Simulation summary

## ZrHfO4 (P-4m2)
RPBE results
volume: 11.8 Å³ per atom

## CrAgO2 (C2/m), (010) in-plane biaxial strain of -0.75%
PBEsol results
lattice constant a: 4.946 Å
lattice constant b: 2.982 Å
lattice constant c: 6.383 Å
density: 6.978 g/cm³
mean distance to the nearest neighbour: 1.993 Å
shortest distance from Cr to its first shell of neighbours: 1.964 Å
experimental value: unstrained CrAgO2 (R-3m): density = 6850 kg/m³

## HfAu (Pm-3m)
PBEsol results
density: 16.38 g/cm³
mean distance to the nearest neighbour: 2.913 Å
lattice constant a: 3.364 Å
mean distance from the Hf site to its 8 nearest neighbours: 2.913 Å

## TiZrSr2O6 (P4mm)
PBEsol results
remark: without LO-TO splitting
highest zone-center phonon: 786 cm⁻¹

## MoNbCN (P3m1), uniaxially strained by +1% along [1-100]
LDA results
theoretical band gap: 0.00 eV

## Ni2Ge (Pnma)
PBEsol results
volume: 11.4 Å³ per atom

## GaInP2 (Amm2)
PBEsol results
volume: 22.6 Å³ per atom

## rutile SnO2, relaxed from the Pnnm structure
r2SCAN results
elastic constant C44: 99.51 GPa
energy relative to the rutile structure: 0.000 meV/atom
experimental value: C44 = 103.1 GPa (cassiterite (rutile structure), 298 K)

## Ta2Br (C2/m)
r2SCAN+SOC results
density of states within about 0.2 eV of the Fermi level: 0.763 states/eV per atom
mean Fermi velocity: 3.604 10⁵ m/s

## wurtzite LiF, (0001) plane strained biaxially by +2%, remaining dimensions unchanged
PBE0@PBE results
theoretical smallest direct gap: 10.39 eV
experimental value: unstrained LiF (Fm-3m): band gap = 14.2 eV

## β-Ge3N4
WC results
theoretical band gap: 1.78 eV

## SnRuBa2O6 (P4/mmm)
PBE results
remark: doubtful
spin polarisation near the Fermi level: 2.54 %
largest spin moment on one atom: 1.107 μB

## Al3InSc4N8 (C2/m)
PET-OMat-S (machine-learned potential) results
lowest optical phonon at the zone centre (negative if imaginary): 100.7 cm⁻¹

## TiNaO2 (R-3m)
r2SCAN+rVV10 results
density of states within about 0.2 eV of the Fermi level: 0.550 states/eV per atom
mean Fermi velocity: 2.064 10⁵ m/s
spin polarisation near the Fermi level: 72.82 %
largest spin moment on one atom: 0.524 μB

## wurtzite ZnTe
bond-order (force field) results
volume: 27.4 Å³ per atom
experimental value: volume = 27.59 Å³/atom (diffraction)

## NiIrTi2Si4 (Pm)
PBEsol results
mean distance from the Ni site to its 7 nearest neighbours: 2.491 Å

## AuInO2 (R-3m)
PET-MAD-S 1.6 (machine-learned potential) results
volume: 14.8 Å³ per atom

## Sc2O2Te (I4/mmm)
MACE-MPA-0 (machine-learned potential) results
elastic constant C44: 15.66 GPa
Poisson's ratio (Hill average): 0.301
longitudinal speed of sound in a polycrystal: 5.141 km/s
transverse speed of sound in a polycrystal: 2.745 km/s
elastic Debye temperature: 359.8 K

## AuPt2Fe (P4/mmm)
EAM (force field) results
remark: not the ground state
volume: 14.4 Å³ per atom

## GaK2BO4 (F-43m), P = 5 GPa
r2SCAN results
volume: 12.9 Å³ per atom

## W2RhCo5 (Amm2), +3% biaxial strain in the (100) plane
PBEsol results
density of states within about 0.2 eV of the Fermi level: 0.715 states/eV per atom
spin polarisation near the Fermi level: -21.33 %
largest spin moment on one atom: 0.424 μB
mean in-plane stress, positive in tension: 15.08 GPa

## Ru3Pt2 (I4/mmm), keeping the Pt2Ni3 lattice
PBEsol results
theoretical band gap: 0.00 eV

## BiSbS3, freestanding sheet
PBEsol results
mean distance to the nearest neighbour: 2.651 Å
height between the outermost atoms: 6.535 Å
lattice constant a: 3.916 Å
lattice constant b: 6.865 Å
mean distance from the S site to its first shell of neighbours: 2.804 Å

## NbP (Fm-3m)
PBEsol results
transverse speed of sound in a polycrystal: 3.688 km/s
elastic Debye temperature: 488.3 K